Simulation summary

| crystal | space group | system | theory | remark | result | lab value |
|---|---|---|---|---|---|---|
| Mn$_{2}$CoGe | F$\bar{4}$3m, No. 216 | -1% biaxial strain in the (001) plane | DFT (PBEsol) | - | DOS within ~0.2 eV of E$_{F}$ 0.814 states/eV per atom; average Fermi velocity 1.250 10⁵ m/s; spin polarization ratio near the Fermi energy 96.92 %; maximum spin magnetic moment on a single atom 2.614 Bohr magnetons; energy relative to the unstrained structure 1.254 meV atom⁻¹; mean biaxial stress (tension positive) -1.892 GPa | - |
| InAlGa2As2Sb2 | Pm | - | DFT (PBEsol) | - | longitudinal sound speed in the polycrystalline material 4.280 km s⁻¹; polycrystalline shear wave velocity 2.389 km s⁻¹; Debye temperature from elastic constants 264.0 K | - |
| GeTe | Cmc21 | - | hybrid DFT (HSE06) | - | calculated VBM–CBM gap 0.00 eV | GeTe (R3m): optical gap 0.8 eV (crystalline, approximate absorption edge, probably Burstein-shifted above the true gap) |
| Ti4Zn | I4/mmm | - | DFT (PBEsol) | - | C33 154.3 GPa; C44 64.87 GPa; ν (Hill average) 0.336; longitudinal sound speed in the polycrystalline material 5.698 km s⁻¹; polycrystalline shear wave velocity 2.834 km s⁻¹; Debye temperature from elastic constants 375.8 K | - |
| Li$_{2}$Be$_{2}$PSb | P4mm, No. 99 | - | AK13 | - | calculated minimum direct band gap 1.508 eV | - |
| CuAlTe$_{2}$ | Pm, No. 6 | at 2 GPa | DD-PBE0 | - | calculated minimum direct band gap 1.348 eV | CuAlTe2 (I-42d) at ambient pressure: band gap 2.06 eV |
| Mn$_{2}$GaBi$_{3}$ | P$\bar{4}$m2, No. 115 | - | r2SCAN+rVV10 | - | cell volume per atom 23.0 Å3/atom | - |
| Au$_{2}$AgIn | I4/mmm, No. 139 | - | DFT (PBEsol) | - | Debye temperature from elastic constants 158.9 K | - |
| MgCdZnTe3 | Imm2 | - | PBEsol+D3(BJ) | - | cell volume per atom 30.5 Å3/atom | - |
| VPd$_{2}$Cu | P4/mmm, No. 123 | - | DFT (LDA) | - | formation energy -0.21 eV/atom | - |
| wurtzite ZnTe | P6$_{3}$mc, No. 186 | -1.2% biaxial strain in the (0001) plane | DFT (PBEsol) | - | calculated VBM–CBM gap 1.29 eV | ZnTe (P63mc): band gap 2.3 eV (nanostructure, micro-photoluminescence of single nanowires at room temperature) |
| RbCa2Cl5 | Immm | +3.6% shear strain between [010] and [100] | DFT (r2SCAN) | - | calculated VBM–CBM gap 5.36 eV | - |
| Ta$_{2}$Zr$_{2}$MoP$_{5}$ | P$\bar{6}$m2, No. 187 | - | SCAN | doubtful: it includes the strain energy of another functional's geometry | formation energy -0.99 eV/atom | - |
| TaW$_{2}$N$_{3}$ | P4/mmm, No. 123 | - | WC | - | formation energy -0.87 eV/atom | - |
| ScPb2NbO6 | Amm2 | - | GW (G0W0 from PBE) | - | calculated minimum direct band gap 4.143 eV | ScPb2NbO6 (alloy, Pm-3m): band gap 3.2 eV (optical absorption edge) |
| Li$_{2}$GeSe$_{3}$ | Imm2, No. 44 | - | DFT (LDA) | - | formation energy -0.75 eV/atom | - |
| orthorhombic ordered In0.25Ga0.25Al0.5P | Amm2, No. 38 | - | PET-OMAD-S (machine-learned potential) | - | Debye temperature from elastic constants 392.4 K | - |
| MgCd$_{2}$ZnO$_{4}$ | Imma, No. 74 | - | DFT (PBEsol) | - | bulk elastic modulus 156 GPa | - |
| ordered MgS$_{0.5}$Se$_{0.5}$ | R$\bar{3}$m, No. 166 | - | RPA@r2SCAN | - | formation energy -1.66 eV/atom | - |
| La$_{2}$AgP$_{2}$O | C2/m, No. 12 | - | DFT (r2SCAN) | - | formation energy -1.88 eV/atom | - |
| IrIn$_{6}$ | P4/mmm, No. 123 | - | hybrid DFT (HSE06) | - | cell volume per atom 24.0 Å3/atom | - |
| Hf$_{2}$CrIn | P4/mmm, No. 123 | - | HSE03+SOC | without LO-TO splitting | highest optical phonon frequency at Γ 232 1/cm | - |
| FeSi$_{2}$ | P4/mmm, No. 123 | +2% uniaxial strain along [001] | HSEsol | - | DOS within ~0.2 eV of E$_{F}$ 0.294 states/eV per atom; average Fermi velocity 3.101 10⁵ m/s; energy relative to the unstrained structure 6.990 meV atom⁻¹; uniaxial tensile stress (negative in compression) 9.621 GPa | - |
| MoAl | P6$_{3}$/mmc, No. 194 | on the lattice of TaAl | DFT (PBEsol) | - | DOS within ~0.2 eV of E$_{F}$ 0.744 states/eV per atom; average Fermi velocity 5.190 10⁵ m/s | - |